crystal  symmetry  case  experimental value  method  remark  result
tetragonal ScZr₃  P4/mmm  -  -  r²SCAN  -  density ρ 5.589 g/cc; mean nearest-neighbour (NN) spacing 3.174 Å; unit cell dimension a 3.174 Å; unit-cell parameter c 9.398 Å; average distance from the Sc site to its 12 nearest neighbors 3.260 Å
CuNiGe3O8  Cm  -0.75% biaxial strain in the (100) plane  -  HSE06  without LO-TO splitting  maximum zone-center phonon frequency (no LO-TO splitting) 770 cm⁻¹
rhombohedral RbAg₂RhF₆  R3̄  ε_biax = +0.8% in the (112̄0) plane  -  GGA-PBEsol  -  volume per atom 17 Å3/atom
cubic La₃SnO  Pm3̄m  ε_biax = -1.6% in the (001) plane  -  WC  -  D(E) averaged from about 0.2 eV below to about 0.2 eV above EF 1.005 states/eV per atom
Ta3W5  Im-3m  -  -  PET-MAD-S 1.6 (machine-learned potential)  -  lowest Γ-point phonon frequency excluding acoustic modes (imaginary reported as negative) 123.4 cm⁻¹
tetragonal LaAg₄In₂  I4/mmm  -  -  GGA-PBEsol  -  bulk modulus 87 GPa
rhombohedral Sr₂NaO₂Br  R3̄m  -  -  r2SCAN+D4  -  mean electronic dielectric constant ε∞ 3.129; direction-averaged n(0) 1.769; optical anisotropy Δn (ne − no) -0.068
orthorhombic HfRhPt  Imm2  -  -  MS-PBEl  -  E_f -0.8 eV atom⁻¹
NbCoMo4  Cmmm  -  -  GGA-PBEsol  -  longitudinal sound velocity vl (polycrystalline) 6.042 km s⁻¹; transverse sound velocity vt of the polycrystalline aggregate 3.041 km s⁻¹; Debye temperature (elastic) 412.1 K
CsRb3Sr2Ca2As4  Fmm2  -  -  GGA-PBEsol  without LO-TO splitting  maximum zone-center phonon frequency (no LO-TO splitting) 204 cm⁻¹
monoclinic N₂S₃O  Cc  at a pressure of 4 GPa  -  HSE06+D3(BJ)  -  volume per atom 15 Å3/atom
tetragonal YInAl₂N₄  I4̄  ε_biax = +1.5% in the (001) plane  -  PET-OMAD-S+D3(BJ) (machine-learned potential)  -  volume per atom 13 Å3/atom
trigonal MgBi₂O₆  P3̄1m  -  -  GGA-PBEsol  -  bulk modulus 104 GPa
chalcopyrite magnesium silicon phosphide  -  uniaxially strained by -0.75% along [001]  unstrained MgSiP2 (chalcopyrite, I-42d): band gap = 2.34 eV (UV-vis-NIR transmittance)  WC  -  computed energy gap 1.1 eV
hexagonal Mn₂Ge  P6₃/mmc  applied [0001]–[112̄0] shear of +3%  -  PBEsol+DMFT  -  largest long-lived d-shell local moment in the paramagnetic state 3.229 Bohr magnetons; largest unscreened (instantaneous) d-shell local moment 3.454 Bohr magnetons
rutile (titanium dioxide)  -  applied [110]–[001] shear of +1.8%  unstrained TiO2 (rutile, P42/mnm): electronic permittivity = 7.33 (low temperature), refractive index = 2.7 (in air)  r²SCAN  -  mean electronic dielectric constant ε∞ 7.000; direction-averaged n(0) 2.646
tetragonal K₂CsOI  P4/mmm  -  -  SevenNet-l3i5 (machine-learned potential)  -  volume per atom 35 Å3/atom
cubic VMo  Fd3̄m  -  -  r²SCAN  -  volume per atom 14 Å3/atom
cubic VMo₃  Fm3̄m  keeping the NbMo₃ lattice  -  GGA-PBEsol  -  bulk resistivity at room temperature 6 uOhm cm
rhombohedral FrRuF₆  R3̄  -  -  LDA  doubtful: it includes the strain energy of another functional's geometry  E_f -2.3 eV atom⁻¹
cubic Y₄O  Pm3̄m  -  -  optB88-vdW  -  E_f -1.2 eV atom⁻¹
MgCdO2  I-42d  -  -  r²SCAN  -  computed smallest valence-to-conduction band gap at the same k-point 1.673 eV
tetragonal BaSrLa₄Ca₂O₁₀  I422  -  -  r2SCAN+D3(BJ)-ATM  -  volume per atom 16 Å3/atom
Sr2Sc3InO8  Cm  +0.75% biaxial strain in the (100) plane  -  r2SCAN+SOC  -  E_strained − E_unstrained 1.219 meV atom⁻¹; mean in-plane normal stress in the tension-positive convention 2.015 GPa
monoclinic Cu₂GaAlO₂Se₂  C2  -  -  HSE06  doubtful  computed energy gap 0.9 eV
tetragonal SrMgGa₃  I4̄m2  keeping the SrMgAl₃ lattice  -  LDA  -  D(E) averaged from about 0.2 eV below to about 0.2 eV above EF 0.270 states/eV per atom
fluorite-type PtSn₂  -  ε_biax = +2% in the (111) plane  -  r²SCAN  -  computed energy gap 0.0 eV
tetragonal CsNaZnS₂  I4̄m2  -  -  GGA-PBEsol  -  bulk modulus 28 GPa
tetragonal Ag₂CuRu  I4̄m2  -  -  LDA  -  D(E) averaged from about 0.2 eV below to about 0.2 eV above EF 1.205 states/eV per atom; average vF 1.611 10⁵ m/s; spin polarization around the Fermi energy -44.50 %; highest spin magnetic moment among all atomic sites 0.958 Bohr magnetons
rhombohedral LaNiCuGa  R3m  -  -  r²SCAN  -  basal-plane resistivity scaling figure of merit (ρ0λ) 10.30 10⁻¹⁶ Ω m²; ρλ product along [001] 28.95 10⁻¹⁶ Ω m²
LaIrGe  P4/nmm  -  -  BEEF-vdW  -  D(E) averaged from about 0.4 eV below to about 0.4 eV above EF 0.719 states/eV per atom
Ca3Bi2  P-3m1  -  -  HSE06  doubtful: it relaxed to a cell whose proportions differ from the given one's by over 8%  volume per atom 36 Å3/atom